{"formula": "ilmenite-type lithium niobate", "sg": "#148", "case": "+1.2% biaxial strain in the (0001) plane", "xc": "PBEsol", "average volume per atom [A^3/atom]": 11.3, "expt.": "unstrained LiNbO3 (R-3): volume = 11.26 Å³/atom (diffraction)"}
{"formula": "Cs2Pb2Br3Cl3", "sg": "#166", "xc": "SevenNet-0 (machine-learned potential)", "average volume per atom [A^3/atom]": 40.6}
{"formula": "MoNbS4", "sg": "#187", "xc": "PBE+D3(BJ)", "average volume per atom [A^3/atom]": 18.0}
{"formula": "Ta2MoCN2", "sg": "#38", "xc": "PET-MAD-S 1.6 (machine-learned potential)", "average volume per atom [A^3/atom]": 11.4}
{"formula": "TaMoS2Se2", "sg": "#187", "case": "-2% biaxial strain in the (0001) plane", "xc": "PBE+D3(BJ)", "average volume per atom [A^3/atom]": 18.6}
{"formula": "ScB3N4", "sg": "#25", "xc": "PBE+D3(BJ)", "average volume per atom [A^3/atom]": 10.6}
{"formula": "Fe3Co3S8", "sg": "#166", "xc": "PBE", "average volume per atom [A^3/atom]": 14.6}
{"formula": "Sn5Ge3Si4", "sg": "#156", "xc": "PBEsol", "average volume per atom [A^3/atom]": 26.4}
{"formula": "TiC (titanium carbide)", "sg": "#156", "xc": "PBE", "average volume per atom [A^3/atom]": 13.7, "expt.": "TiC (Fm-3m): volume = 10.13 Å³/atom (diffraction)"}
{"formula": "PbCaV2O6", "sg": "#123", "xc": "PBE", "average volume per atom [A^3/atom]": 11.4}
{"formula": "HfZnO3", "sg": "#155", "case": "+0.75% uniaxial strain along [0001]", "xc": "SevenNet-l3i5 (machine-learned potential)", "average volume per atom [A^3/atom]": 12.0}
{"formula": "CsCl-type MgPd", "xc": "BLYP", "average volume per atom [A^3/atom]": 16.9, "expt.": "volume = 15.78 Å³/atom (diffraction)"}
{"formula": "ZrTiN2", "sg": "P4/mmm", "xc": "PBE", "average volume per atom [A^3/atom]": 11.0}
{"formula": "NbWC", "sg": "#156", "xc": "PBE", "average volume per atom [A^3/atom]": 13.3}
{"formula": "AgCu3Ni2Sn2", "sg": "#25", "case": "-0.75% uniaxial strain along [100]", "xc": "r2SCAN", "average volume per atom [A^3/atom]": 14.3}
{"formula": "CuPt-ordered InP0.5As0.5", "case": "+3% biaxial strain in the (10-10) plane", "xc": "PET-OMAD-S (machine-learned potential)", "average volume per atom [A^3/atom]": 27.8}